[HLE16] epsilon-Bi2O3, biaxial ε∥ = +3%, (100) plane: average high-frequency dielectric constant = 4.408, static refractive index n(0) averaged over directions = 2.100; vs experimental value: unstrained Bi2O3 (P21/c): refractive index = 2.48 (at 580 nm)
[HISS] CsIF6 in R-3, biaxial ε∥ = -2%, (10-10) plane: calculated bandgap energy = 5.77 eV
[PBEsol] ScGaAl2N4 in R3m, +0.75% biaxial strain in the (0001) plane: total energy per atom referenced to zero strain = 1.426 meV atom⁻¹, half-trace of the in-plane stress tensor (compression negative) = 2.861 GPa
[PBEsol] NiO in P42/mmc: volumetric mass density = 6.474 g/cm³, ⟨dNN⟩ = 1.862 angstrom, a-axis length = 2.781 angstrom, unit-cell parameter c = 4.953 angstrom, ⟨d⟩ from the Ni site to its 4 NNs = 1.862 angstrom; vs experimental value: NiO (Fm-3m): density = 6.72 g/cm³ (298 K)
[TASK] CuAlTe2 in I-42d: calculated bandgap energy = 2.34 eV; vs experimental value: band gap = 2.06 eV
[r²SCAN+SOC] cubic BaMoO3: density of states N(E) averaged over approximately EF ± 0.2 eV = 0.380 states/eV per atom
[PBEsol] PbSc2GeO6 in R3: C13 = 100.7 GPa, C33 = 220.2 GPa, C44 = 53.65 GPa, Poisson's ratio from the Hill-averaged bulk and shear moduli = 0.328, polycrystalline longitudinal sound velocity = 6.088 km s⁻¹, aggregate shear-wave velocity VS = 3.081 km s⁻¹
[PBEsol] IrCu in P4mm (remark: without LO-TO splitting): top zone-centre optical mode = 250 1/cm
[HSE06] Ru2PtPd in P4/mmm (remark: without LO-TO splitting): top zone-centre optical mode = 215 1/cm
[r2SCAN] BaFe2PAs in I4mm, +1.5% [100] uniaxial strain, lateral dimensions fixed (remark: without LO-TO splitting): top zone-centre optical mode = 413 1/cm
[PET-OMat-S (machine-learned potential)] CaN6 in P2_1/m (remark: doubtful: the cell is unstable against strain in DFT): Hill shear modulus = 12.18 GPa, Hill-averaged Young's modulus = 30.47 GPa, Poisson's ratio from the Hill-averaged bulk and shear moduli = 0.251, polycrystalline longitudinal sound velocity = 4.274 km s⁻¹, aggregate shear-wave velocity VS = 2.465 km s⁻¹, θD from elastic constants = 332.7 K
[PBEsol] BaMgBiF in P4/nmm, biaxially strained by +2% in the (001) plane, cell otherwise fixed (remark: doubtful): average high-frequency dielectric constant = 8.488, static refractive index n(0) averaged over directions = 2.913
[DD-RSH-CAM] NaCa4B3N6 in Im-3m: calculated bandgap energy = 3.91 eV
[HSE06] TaMoRu4Pt2 in I4/mmm: bulk modulus = 327 GPa
[r2SCAN] NbOClBr2 in C2 (remark: doubtful: it includes the strain energy of another functional's geometry): formation energy per atom = -1.70 eV/atom
[SCAN] Ru2Al3 in P-3m1: formation energy per atom = -0.60 eV/atom
[BLYP] IrPdO4 in Cmmm, biaxial ε∥ = +0.75%, (001) plane: density of states N(E) averaged over approximately EF ± 0.2 eV = 0.818 states/eV per atom, spin polarisation of the electronic states near the Fermi level = 1.10 %, largest atomic spin magnetic moment = 0.056 μ_B
[HSE06] Li6S2Se in I4/mmm, biaxially strained by +1.5% in the (001) plane, cell otherwise fixed: calculated direct band gap = 4.404 eV
[r2SCAN] Cu2HgIn2S5 in Cm: calculated bandgap energy = 0.00 eV
[PBEsol] Ir2CoNi in C2/m, uniaxial strain ∥ [100]: -0.75% (remark: without LO-TO splitting): top zone-centre optical mode = 272 1/cm
[r2SCAN] Be2Zn3S3Se2 in R3m: volumetric mass density = 4.164 g/cm³, ⟨dNN⟩ = 2.247 angstrom, a-axis length = 3.745 angstrom, unit-cell parameter c = 46.13 angstrom, ⟨d⟩ from the Be site to its 4 NNs = 2.236 angstrom
[PET-MAD-S 1.6 (machine-learned potential)] Ca2Cl3F in Pmn2_1: θD from elastic constants = 315.8 K
[HSE06] AgCu2Al in I4/mmm: volume per atom = 14.0 Å³/atom
[BEEF-vdW] TiBr3 in R-3: largest atomic spin magnetic moment = 0.914 μ_B